Computed values

We ran DFT (LDA) on cubic AlN in F-43m, No. 216 and found that its shear modulus (Hill average) is 128.1 GPa, its Young's modulus (Hill average) is 317.7 GPa, its elastic constant C11 is 297.9 GPa, its elastic constant C12 is 156.2 GPa and its elastic constant C44 is 190.4 GPa. Experimentally, AlN (P63mc) has a shear modulus of 135 GPa (isotropic average of measured elastic constants) and a Young's modulus of 345 GPa (bulk value). When orthorhombic TiNbCo4 in Pmma, No. 51 is calculated with DFT-r2SCAN (remark: doubtful), the net moment is 0.89 μB/atom. When AlBNP in P-6m2 is calculated with DFT (LDA), the energy of formation is -0.57 eV/atom. We ran DFT-PBEsol on t-HfO2 (+2% strain applied along the [001] axis) and found that its lattice constant a is 3.557 Å, its lattice constant c is 5.248 Å, its density is 10.53 g/cm³, its mean distance to the nearest neighbour is 2.059 Å, its shortest distance from Hf to its first shell of neighbours is 2.059 Å and its longest distance from Hf to its first shell of neighbours is 2.059 Å. When unstrained HfO2 (phase not stated) is measured, the density is 10.2 g/cm³. When rhombohedral ordered Si0.5Ge0.125Sn0.375 in R3m, No. 160 (+0.8% (0001) biaxial strain) is calculated with DFT-PBEsol, the volume is 25.6 Å³/atom. We ran rVV10 on hexagonal NbWS4 in P-6m2, No. 187 and found that its density of states within about 0.2 eV of the Fermi level is 0.459 states/eV per atom. When orthorhombic Mg6AgSb in Amm2, No. 38 is calculated with DFT-r2SCAN, the density of states within about 0.2 eV of the Fermi level is 0.301 states/eV per atom. When orthorhombic ZnAuCu in Imma, No. 74 is calculated with DFT-PBE, the energy of formation is 0.02 eV/atom. When rhombohedral NaBiO3 in R3c, No. 161 (initial space group Cc) is calculated with LAK (remark: doubtful: it includes the strain energy of another functional's geometry), the energy relative to the R-3c structure is -13.49 meV/atom. We ran DFT-PBE on monoclinic InSc3O6 in Cm, No. 8 (remark: doubtful: it includes the strain energy of another functional's geometry) and found that its energy of formation is -2.96 eV/atom. We ran TPSS on BaCaTiZrO6 in F-43m (remark: doubtful) and found that its hole mass (harmonic mean over directions) is 1.234 m_e. We ran DFT-PBE on cubic TiCrCo4 in F-43m, No. 216 and found that its lattice constant a is 6.633 Å, its density is 7.639 g/cm³, its mean distance to the nearest neighbour is 2.474 Å, its shortest distance from Cr to its first shell of neighbours is 2.749 Å and its longest distance from Cr to its first shell of neighbours is 2.872 Å. When monoclinic Co5Pd in Cm, No. 8 (without spin polarization) is calculated with DFT-r2SCAN, the density of states within about 0.2 eV of the Fermi level is 2.749 states/eV per atom. When rhombohedral LiRh3Co2O8 in R3m, No. 160 is calculated with DFT-r2SCAN, the theoretical gap between filled and empty bands at the mesh's k-points, which can be wider than the band gap (0 if under 0.1 eV) is 0.00 eV. We ran DFT-r2SCAN on tetragonal Mn2PdZn in P4/mmm, No. 123 (remark: not the ground state) and found that its net moment is 2.07 μB/atom. We ran DFT-r2SCAN on rhombohedral InSbNi2O6 in R3, No. 146 and found that its largest spin moment on one atom is 1.650 μB. Experiment gives it an ordered moment of 1.89 μB (trigonal corundum-related Ni3TeO6 type, for Ni, 1.7 K, neutron powder diffraction). We ran GFN1-xTB (tight binding) on monoclinic W2Mo2S7Se in Pm, No. 6 and found that its bulk modulus is 57 GPa. We ran DFT-PBEsol on a sheet of TaW2S3Se3 and found that its mean distance to the nearest neighbour is 2.444 Å, its height between the outermost atoms is 3.464 Å, its lattice constant a is 3.273 Å, its lattice constant b is 16.96 Å and its mean distance from the Ta site to its 6 nearest neighbours is 2.503 Å. We ran DFT-PBE on rhombohedral KYS2 in R-3m, No. 166 and found that its elastic constant C33 is 72.42 GPa, its elastic constant C44 is 24.94 GPa, its Poisson's ratio (Hill average) is 0.235, its longitudinal speed of sound in a polycrystal is 5.140 km/s, its transverse speed of sound in a polycrystal is 3.024 km/s and its elastic Debye temperature is 336.0 K. We ran PBEsol+D3(BJ) on trigonal GeC in P3m1, No. 156 (-1.5% (0001) biaxial strain) and found that its volume is 11.6 Å³/atom. When orthorhombic NiFeTiO5 in Amm2, No. 38 is calculated with PET-OMat-S (machine-learned potential), the bulk modulus is 148 GPa. We ran rSCAN on TiN and found that its density of states within about 0.2 eV of the Fermi level is 0.387 states/eV per atom and its mean Fermi velocity is 7.683 10⁵ m/s. When trigonal NbMoN2 in P-3m1, No. 164 (+2% (10-10) biaxial strain) is calculated with DFT-PBEsol, the lattice constant c is 5.824 Å, the density is 8.656 g/cm³, the mean distance to the nearest neighbour is 2.190 Å, the shortest distance from Mo to its first shell of neighbours is 2.180 Å, the longest distance from Mo to its first shell of neighbours is 2.192 Å and the strain normal to the (10-10) plane is -1.385 %. When orthorhombic ReB2 in Pmmn, No. 59 is calculated with rSCAN, the density of states within about 0.2 eV of the Fermi level is 0.274 states/eV per atom. We ran DFT-PBE on orthorhombic HfZr2NbSi4 in Pmm2, No. 25 (remark: doubtful: it includes the strain energy of another functional's geometry) and found that its energy of formation is -0.47 eV/atom. When L12 CuAu3 is calculated with DFT-PBEsol, the bulk modulus is 171 GPa. We ran PBEsol+D3(BJ) on orthorhombic MgAg2SiTe4 in Ama2, No. 40 (remark: doubtful: it includes the strain energy of another functional's geometry) and found that its energy relative to the I-4 order is 96.08 meV/atom. When Mg2SSe in P-4m2 (-0.5% uniaxial strain along [110]) is calculated with DFT-PBEsol, the energy relative to the unstrained cell is 0.050 meV/atom and the uniaxial stress, positive in tension is -0.127 GPa. When Y2InGaO6 in P-6m2 (+2% uniaxial strain along [1-100], other dimensions held) is calculated with HSE06@PBE, the theoretical band gap is 3.70 eV. When tetragonal ordered InP0.5As0.5 in P-4m2, No. 115 ([001], [100] shear strain component = +6.75%) is calculated with DFT-PBE, the energy relative to the unstrained cell is 14.46 meV/atom and the shear stress is 2.489 GPa. When tetragonal YC2 in I4/mmm, No. 139 (+1% (100) biaxial strain) is calculated with DFT-PBE, the volume is 14.2 Å³/atom. When unstrained YC2 (I4/mmm) is measured, the volume is 13.95 Å³/atom (diffraction). We ran DFT (LDA) on Ge2ScGaTe5 in P3m1 and found that its energy of formation is -0.40 eV/atom.